Q: What does PBEsol give for monoclinic LiScTe₄ (No. 14)?
A: The lattice constant a is 6.922 Å, the unit cell dimension b is 6.970 Å, the lattice parameter c is 6.956 Å, the calculated density is 5.564 g cm⁻³, the average nearest-neighbor distance ⟨d_NN⟩ is 2.818 Å and the β (conventional cell) is 90.39 °.

Q: What does GW (G₀W₀@PBEsol) give for orthorhombic titanium orthosilicate (No. 65)?
A: The calculated smallest direct gap is 2.944 eV.

Task: estimate the r2SCAN result for CoPtCu (P3m1).
Answer: net magnetic moment μ 0.7 μB/atom

Task: estimate the RPBE result for orthorhombic GaN₄Sc₃ (No. 65).
Answer: calculated smallest direct gap 0.555 eV

Task: estimate the PET-MAD-S 1.6 (machine-learned potential) result for rhombohedral AlCuSSe (No. 160).
Answer: bulk modulus B_0 60 GPa

Q: What does PBEsol give for tetragonal AgMo₃ (No. 123)?
A: The c-axis resistivity scaling figure of merit (ρ_0λ) is 14.94 10⁻¹⁶ Ω m², the ν_H is 0.348, the longitudinal wave speed c_L in a polycrystal is 5.364 km s⁻¹, the transverse sound velocity v_t of the polycrystalline aggregate is 2.587 km s⁻¹ and the Debye temperature Θ_D from the average sound velocity is 345.4 K.

Task: estimate the rSCAN result for orthorhombic BaCaHf₂O₆ (No. 38).
Answer: volume per atom 14 A^3/atom

Task: estimate the LDA result for orthorhombic PbSSnTe (No. 31) (remark: doubtful: it includes the strain energy of another functional's geometry).
Answer: heat of formation -0.4 eV/atom

Q: What does rigid-ion Morse (force field) give for ideal β-cristobalite germanium(IV) oxide?
A: The volume per atom is 21 A^3/atom.
Measurements on GeO2 (P42/mnm) find a volume of 9.23 Å³/atom (diffraction).

Q: What does PBEsol give for InBiGaAlSb4 (Aem2) (-3% biaxial strain in the (100) plane, other dimensions held)?
A: The calculated E_gap is 0.0 eV.

Q: What does MS2 give for cubic Cu₃MgO₄ (No. 215) (external pressure of 4 GPa)?
A: The density of electronic states g(E) within roughly 0.2 eV on either side of the Fermi level is 0.527 states/eV per atom, the electron spin polarization in an energy window around E_F is -88.66 % and the highest spin moment of any atom is 0.643 μB.

Task: estimate the HSE06@PBE result for a sheet of BrISn (at the lattice parameters of PbBrI).
Answer: calculated smallest direct gap 3.311 eV